- YTe5 in P4/nmm, tetragonal, wavelength: 633, thickness: 10: PBE, from the optical spectrum intraband plasma frequency 6.65 eV
- NaCaHF2 in R-3m, rhombohedral: r2SCAN density 2.33 g/cc, E_hull (compound itself excluded from the hull) 41 meV/atom, cohesive energy Ec 4.07 eV atom⁻¹
- Sc3CuN in R-3c, rhombohedral: r2SCAN+rVV10 ΔEf -1.02 eV atom⁻¹
- Ba3Ge4 in Immm, orthorhombic: a learned potential, harmonic, on a structure that the potential relaxed and DFT didn't lowest zone-center optical phonon frequency (MLIP, imaginary shown as negative) -32 cm-1, highest Γ-point phonon frequency without LO-TO splitting (machine-learning potential) 224 cm-1, lowest phonon frequency at cell-doubling wavevectors from a machine-learning potential (negative if imaginary) -69 cm-1, frequency of the most unstable phonon mode with a machine-learned interatomic potential (negative, or 0 if all modes are stable) -69 cm-1, MLIP maximum phonon frequency 225 cm-1
- Pb6B10O21 in P-1: r2SCAN atomic volume 12.4 Å³/atom [expt.: volume 12.25 Å³/atom (diffraction)]
- Ca8Si19O40F12 in P2, monoclinic: r2SCAN calculated direct band gap 4.93 eV
- BaTaNbO6 in P-1, triclinic: r2SCAN calculated direct band gap 3.72 eV
- Mg2PdZn in Fm-3m, cubic: PBEsol atomic volume 16.2 Å³/atom
- InGeSe in R-3m, rhombohedral: r2SCAN+rVV10 net magnetic moment μ 0.00 μB per atom
- ScCoBN in P4/nmm, tetragonal: r2SCAN atomic volume 9.9 Å³/atom
- HfI3 in P6_3/mcm, hexagonal: r2SCAN+D4 calculated band-gap energy 0.00 eV
- LaBeGa in P-6m2, hexagonal: LDA net magnetic moment μ 0.00 μB per atom
- Hf3CN2 in Immm, orthorhombic: PBEsol atomic volume 11.7 Å³/atom
- CaMgTi2O6 in R3, rhombohedral: r2SCAN calculated band-gap energy 4.00 eV
- Y3InSb4O16 in P2, monoclinic: a calculation of effective masses (r2SCAN on HSE06's structure, without spin-orbit coupling) absolute VBM offset between spin channels 0.00 eV
- Th2Te4O11Cl2 in P-1, triclinic: r2SCAN+rVV10 static k value 18.5
- Ba2Ga2Se in R-3m, rhombohedral: r2SCAN+rVV10 density 5.23 g/cc, E_hull (compound itself excluded from the hull) 29 meV/atom, cohesive energy Ec 3.92 eV atom⁻¹, density of states at the Fermi level 0.31 per eV per atom
- YI3 in Cmcm, orthorhombic: r2SCAN+rVV10 density 5.36 g/cc, cohesive energy Ec 3.76 eV atom⁻¹ [expt.: YI3 (R-3): cohesive energy 3.46 eV per atom (heats of formation); YI3 (trigonal, R-3): density 4.62 g/cm³]
- TiTc in Pm-3m, cubic: r2SCAN with the coupling to phonons γ (r2SCAN) 5.31 mJ/(mol K²)
- ThCuPO in R-3m, rhombohedral, neutral missing copper atom (v_{Cu}), Cu-rich: r2SCAN E_form 1.36 eV
- BaCaB8O14 in Pm, monoclinic: at 0 K, PBEsol maximum rij^S 1.54 pm/V, max. n³r^S 9.2 pm/V, maximum ratio of clamped n³r to the dielectric constant in the field direction 0.85 pm/V
- Cs2NaAs7 in P1, triclinic: r2SCAN+rVV10 density 4.19 g/cc, cohesive energy Ec 2.83 eV atom⁻¹
- CaRh2O4 in P2/m, monoclinic: r2SCAN ΔEf -1.58 eV atom⁻¹
- RhBe2 in Fd-3m, cubic: anisotropic Eliashberg theory in r2SCAN anisotropic Eliashberg Tc (r2SCAN) 0.4 K [expt.: RhBe2 (phase not stated): superconducting temperature 1.37 K]